Crystal & Space group & System & Functional & Remark & Result & measured \\
\hline
PtPd8Fe2 & C2/m & - & r2SCAN & - & magnetic moment per atom 0.88 μ_B/atom & - \\
NbPd2 & Immm & -1.2% biaxial strain in the (001) plane & HSE06 & - & average volume per atom 15.2 Å³/atom & - \\
Cd2Cu2Ba2S5 & C2/m & - & r2SCAN+D3(BJ)-ATM & - & E_f -1.31 eV atom⁻¹ & - \\
Hf3TiS6Se2 & R-3m & - & HSE06 & - & median optical transition energy 4.105 eV & - \\
Cr4Mo3 & C2/m & - & PET-OMat-S (machine-learned potential) & - & average volume per atom 13.5 Å³/atom & - \\
Al4Mn3PdY2 & P-4m2 & - & PET-OMat-S (machine-learned potential) & doubtful: it relaxed to a cell whose proportions differ from the given one's by over 8% & average volume per atom 18.1 Å³/atom & - \\
CuK2Rb3AsP & R-3m & 0% unlike-species pairs, R-3m ordering & r2SCAN & - & E_f -0.41 eV atom⁻¹ & - \\
ilmenite SnZnO3 & - & - & PET-MAD-S 1.6 (machine-learned potential) & - & B0 170 GPa & - \\
C14 Os2Y & P6_3/mmc & under biaxial strain of +3.6% in the (0001) plane & r2SCAN & - & lattice strain perpendicular to the (0001) planes -4.511 % & - \\
Pd4ZrHf3Ge4 & Cm & ε_[100] = +1%, uniaxial & r2SCAN & - & density of states within about 0.4 eV of the Fermi energy 0.242 states/eV per atom; E_strain 0.887 meV/atom; uniaxial stress σ (positive in tension) 1.627 GPa & - \\
Pb4CdSe3Te2 & Cm & - & LDA & - & calculated smallest valence-to-conduction band gap at the same k-point 0.708 eV & - \\
C15 Ni2Pu & - & - & rMS-RPBEl & - & average volume per atom 14.3 Å³/atom & volume = 15.29 Å³/atom (diffraction) \\
SnCu2Zn3O6 & P31m & - & BLYP & doubtful: it includes the strain energy of another functional's geometry & E_f -1.15 eV atom⁻¹ & - \\
Hf2NbNi4Ge4 & Immm & - & HSE06 & - & density of states within about 0.4 eV of the Fermi energy 0.339 states/eV per atom & - \\
Ni3Fe2Mn2 & R3m & at 15 GPa & PBEsol & - & magnetic moment per atom 0.34 μ_B/atom & - \\
InGa4P2As3 & Imm2 & - & v2-sregTM & - & electron effective mass 0.07 mₑ & - \\
Al4In2P3Sb3 & P3m1 & under biaxial strain of -3% in the (0001) plane, other dimensions fixed & SG4 & - & E_strain 21.20 meV/atom; average in-plane stress (σxx + σyy)/2 (tensile > 0) -4.665 GPa & - \\
SnSb2O6 & C2/c & - & PET-OMat-S (machine-learned potential) & - & B0 91 GPa & - \\
Nb2WTaSi4P4 & I4mm & - & HSE06 & - & E_f -0.64 eV atom⁻¹ & - \\
C52H46O4 & P-1 & at 4 GPa & rVV10 & without LO-TO splitting & highest phonon wavenumber at q = 0 (without LO–TO splitting) 3223 cm⁻¹ & - \\
Hg2Pb3S4Se & R3m & - & PBEsol & - & unit-cell edge length a 4.088 Å; c-axis lattice parameter 49.58 Å; mass per unit volume 8.539 g cm⁻³; mean nearest-neighbor separation 2.861 Å & - \\
SnNbMo2S8 & Amm2 & ε_[001] = -1.6%, uniaxial & r2SCAN+D3(BJ) & - & density of states within about 0.4 eV of the Fermi energy 0.364 states/eV per atom; E_strain 1.692 meV/atom; uniaxial stress σ (positive in tension) -1.847 GPa & - \\
Pd7Ta6 & R-3m & - & N12 & - & density of states within about 0.4 eV of the Fermi energy 0.982 states/eV per atom & - \\
Cu2Y2S & P-6m2 & - & HSE06 & - & E_f -0.91 eV atom⁻¹ & - \\
LuSr2SbO6 & C2/m & - & r2SCAN & - & ⟨dNN⟩ (Sr site, 5-fold coordination) 2.621 Å & - \\
Sn3Nb5C & P6_3/mcm & using the Nb5Al3C cell parameters & r2SCAN & - & calculated band-gap energy 0.00 eV & - \\
cubic VCaO3 & - & - & PBEsol & doubtful & highest spin magnetic moment among all atomic sites 0.245 μ_B & - \\
PdMnFe2 & Fm-3m & at 5 GPa & PBEsol & doubtful & unit-cell edge length a 5.775 Å; mass per unit volume 9.416 g cm⁻³; mean nearest-neighbor separation 2.501 Å; shortest Pd–neighbor distance in the first coordination shell 2.501 Å; longest Pd–neighbour distance in the first coordination sphere 2.501 Å; change in cell volume -2.724 % & - \\
MoHf4Si3C8 & P3m1 & - & PET-OMat-S (machine-learned potential) & - & elastic stiffness coefficient c44 7.46 GPa; Hill-averaged Poisson ratio 0.408 & - \\
SiO2 & P4_2/mnm & using the GeO2 cell parameters & WC & - & directional harmonic mean hole mass ⟨1/mh*⟩⁻¹ 1.319 mₑ & - \\
C16H6N4O4 & P2_1 & at 1.5 GPa & HSE06+D3(BJ) & - & calculated smallest valence-to-conduction band gap at the same k-point 2.121 eV & - \\
Pb3Ni2IrLa3 & P-62m & under biaxial strain of -0.75% in the (0001) plane & PBEsol & - & density of states within about 0.2 eV of the Fermi energy 0.495 states/eV per atom; E_strain 0.959 meV/atom; average in-plane stress (σxx + σyy)/2 (tensile > 0) -0.941 GPa & - \\